DFT results

crystal, space group, method, average volume per atom [Å³/atom], experimental value
H3 N1 Y2, No. 122, r2SCAN, 12.8, -
Sr2Mn2O5, Pbam, r2SCAN+U, 12.6, volume = 12.58 Å³/atom (diffraction)
Cs2CaF4, I4/mmm, PBE, 22.4, -
K3 S4 Ta1, No. 62, r2SCAN+rVV10, 28.6, "volume = 29.71 Å³/atom (293 K, diffraction)"
TlBiO2, P31, r2SCAN, 25.2, -
HfB, R-3m, PBE, 13.3, -
Bi1 I6 Li2 Y1, No. 11, r2SCAN+D4, 39.0, -
Ag1 La2 O4, No. 139, HSE06, 15.2, -
YNi5GeSi2, Cmcm, r2SCAN, 13.7, -
BaF2, P4/nmm, PBE, 18.8, BaF2 (Fm-3m): volume = 19.86 Å³/atom (diffraction)
Br1 Gd1 O4 W1, No. 12, r2SCAN+rVV10, 18.2, -
F6 Ru1 V1, No. 2, r2SCAN+U, 12.3, -
Ge2 Sb1 Te2, No. 1, vdW-DF3-opt2, 27.9, -
Cs3 In2 Tl1, No. 12, PBE, 50.9, -
Rh1 Sn2, No. 140, r2SCAN, 19.7, volume = 19.37 Å³/atom (diffraction)
Co1 H6 Mn1 Rb2, No. 139, r2SCAN, 12.6, -